samarium cobaltite perovskite by r2SCAN+U (remark: 4f levels left out) → hydrostatic pressure coefficient of the energy gap 2.5 meV/GPa, calculated band gap volume deformation potential -0.52 eV, calculated volume deformation potential of the minimum direct band gap -0.46 eV, bulk modulus B 206 GPa
MgIn$_{2}$VO$_{6}$ (P1) by r2SCAN+U → hydrostatic pressure coefficient of the energy gap -10.8 meV/GPa, calculated band gap volume deformation potential 1.66 eV, calculated volume deformation potential of the minimum direct band gap 1.54 eV, logarithmic derivative of the magnetic moment with respect to volume 0.39, bulk modulus B 154 GPa
C4H5AgN2 (P21/c) by r2SCAN+rVV10 → hydrostatic pressure coefficient of the energy gap -160 meV/GPa, calculated band gap volume deformation potential 2.91 eV, calculated volume deformation potential of the minimum direct band gap 1.91 eV, bulk modulus B 18.3 GPa
Ag$_{2}$HgGeS$_{4}$ (I$\bar{4}$2m) by r²SCAN → hydrostatic pressure coefficient of the energy gap 32.7 meV/GPa, calculated band gap volume deformation potential -1.99 eV, calculated volume deformation potential of the minimum direct band gap -1.99 eV, bulk modulus B 60.9 GPa
NiCrO(PO$_{4}$) (C2/c) by r2SCAN+U → hydrostatic pressure coefficient of the energy gap 10.3 meV/GPa, calculated band gap volume deformation potential -1.80 eV, calculated volume deformation potential of the minimum direct band gap -1.80 eV, logarithmic derivative of the magnetic moment with respect to volume 0.19, bulk modulus B 174 GPa
BaGaSb3 (Cc) by r2SCAN+rVV10 → hydrostatic pressure coefficient of the energy gap -49.3 meV/GPa, calculated band gap volume deformation potential 1.56 eV, calculated volume deformation potential of the minimum direct band gap 0.43 eV, bulk modulus B 31.6 GPa
Zn$_{2}$FeAl$_{3}$O$_{8}$ (R$\bar{3}$m) by r2SCAN+U → hydrostatic pressure coefficient of the energy gap -4.7 meV/GPa, calculated band gap volume deformation potential 0.96 eV, calculated volume deformation potential of the minimum direct band gap 0.96 eV, logarithmic derivative of the magnetic moment with respect to volume 0.02, bulk modulus B 204 GPa
CaMn$_{2}$Bi$_{2}$ (P2$_{1}$/m) by r²SCAN → hydrostatic pressure coefficient of the energy gap -17.3 meV/GPa, calculated band gap volume deformation potential 0.70 eV, calculated volume deformation potential of the minimum direct band gap 0.91 eV, logarithmic derivative of the magnetic moment with respect to volume 0.27, bulk modulus B 40.5 GPa [experiment: CaMn2Bi2 (trigonal La2O3-type, P-3m1): bulk modulus 38.6 GPa (single crystal, 296 K, single-crystal XRD compression curve)]